DFT results

Calculations on MgCdCl4 (space group C2/m) with PBE+D3(BJ) yield a unit cell dimension a of 11.87 Å, a lattice parameter b of 3.725 Å, a c-axis lattice parameter of 6.506 Å, a density of 3.271 g cm⁻³, a mean nearest-neighbor separation of 2.539 Å and a cell angle beta (conventional cell) of 100.6 deg.
Calculations on BiSbSe4Sn (space group R3m) with rev-vdW-DF2 yield a unit cell dimension a of 4.152 Å, a c-axis lattice parameter of 39.16 Å, a density of 6.521 g cm⁻³, a mean nearest-neighbor separation of 2.909 Å and an average interlayer distance d of 13.05 Å.
Measurements on NaNiO2 (C2/m) find a = 5.319, b = 2.845, c = 5.583 Å (Rietveld refinement of powder X-ray and neutron diffraction, on the paper's own axes) and a density of 4.72 g/cm³ (monoclinic low-temperature form). Calculations on O'3-NaNiO2 (space group C2/m) with r2SCAN yield a unit cell dimension a of 5.324 Å, a lattice parameter b of 2.829 Å, a c-axis lattice parameter of 5.537 Å, a density of 4.843 g cm⁻³, a mean nearest-neighbor separation of 2.001 Å and a cell angle beta (conventional cell) of 110.8 deg.
Calculations on K5Te3 (space group P-1) with PBE yield a unit cell dimension a of 6.538 Å, a lattice parameter b of 10.32 Å and a c-axis lattice parameter of 10.32 Å.
Calculations on a (010)-oriented film of Al2Ti (film thickness ~12 Å) with PBEsol yield a unit cell dimension a of 3.903 Å, a lattice parameter b of 3.975 Å, a mean nearest-neighbor separation of 2.708 Å and a vertical distance between the top and bottom atoms of 10.26 Å.
Calculations on substitutional cobalt on the platinum site (site 2 of 2) in PdPt3Si4 (space group Amm2) (x_Co = 8.33%) with PBEsol yield a unit cell dimension a of 3.365 Å, a lattice parameter b of 6.763 Å, a c-axis lattice parameter of 9.866 Å, a mean dopant-site bond length (CN = 6) of 2.382 Å and a relative change in mean atomic volume of -1.537 %.
Calculations on Ni substituting for Co (next to 12 Co) in Co3Cu (space group P-6m2) (8.33% Ni) with PBE yield a unit cell dimension a of 2.502 Å, a c-axis lattice parameter of 8.222 Å, a mean dopant-site bond length (CN = 12) of 2.479 Å and a relative change in mean atomic volume of 0.077 %.
Calculations on substitutional magnesium on the aluminum site in CsCl-type AlPd (1 of 16 replaced) with PBEsol yield a unit cell dimension a of 3.048 Å, a mean dopant-site bond length (CN = 8) of 2.702 Å and a relative change in mean atomic volume of 0.545 %.
With PBEsol, we obtain for Si2CGe (space group Cm) a unit cell dimension a of 11.43 Å, a lattice parameter b of 3.410 Å, a c-axis lattice parameter of 6.201 Å and a cell angle beta (conventional cell) of 99.58 deg.
When BN (F-43m) is measured, a = 3.616 Å (zincblende, X-ray powder diffraction) and the density is 3.49 g/cm³ (zincblende, ceramic, sintered compact). Calculations on c-BN with PBE yield a unit cell dimension a of 3.626 Å, a density of 3.459 g cm⁻³, a mean nearest-neighbor separation of 1.570 Å and a mean separation ⟨d⟩ between boron and its 4 closest neighbors of 1.570 Å.
Calculations on Cd6S5Se (space group P3m1) with PBEsol yield a unit cell dimension a of 4.158 Å and a c-axis lattice parameter of 20.33 Å.
In experiments on MgGeO3 (R-3), a = 4.932, c = 13.723 Å (ilmenite, 40 K, X-ray powder diffraction) and the density is 4.97 g/cm³ (ilmenite). Calculations on ilmenite-type MgGeO3 (space group R-3) with PBE yield a unit cell dimension a of 5.010 Å, a c-axis lattice parameter of 13.91 Å, a density of 4.777 g cm⁻³, a mean nearest-neighbor separation of 1.920 Å and a mean separation ⟨d⟩ between germanium and its 6 closest neighbors of 1.935 Å.
Calculations on ordered In0.6Ga0.4As (space group I-4m2) with PBE yield a unit cell dimension a of 4.251 Å, a c-axis lattice parameter of 30.14 Å, a density of 5.237 g cm⁻³, a mean nearest-neighbor separation of 2.592 Å and a shortest nearest-neighbor distance of 2.529 Å.
Calculations on substitutional copper on the nickel site (next to 4 Mn and 8 Ni) in Mn2Ni5Pt (space group P4/mmm) (x_Cu = 10%) with r2SCAN yield a unit cell dimension a of 3.664 Å, a c-axis lattice parameter of 7.134 Å, a mean dopant-site bond length (CN = 12) of 2.538 Å and a relative change in mean atomic volume of 0.647 %.
With r2SCAN, we obtain for substitutional tantalum on the vanadium site in CCrSiV (space group R3m) (x_Ta = 25%) a unit cell dimension a of 2.958 Å, a c-axis lattice parameter of 18.69 Å, a mean dopant-site bond length (CN = 3) of 2.150 Å and a relative change in mean atomic volume of 3.149 %.
As measured, Sb2Se2Te (R3m) has a = 4.112, c = 29.495 Å (diffraction). With PBE+D3(BJ), we obtain for Sb2Se2Te (space group R3m) a unit cell dimension a of 4.108 Å, a c-axis lattice parameter of 28.58 Å, a density of 6.309 g cm⁻³, a mean nearest-neighbor separation of 2.909 Å and an average interlayer distance d of 9.528 Å.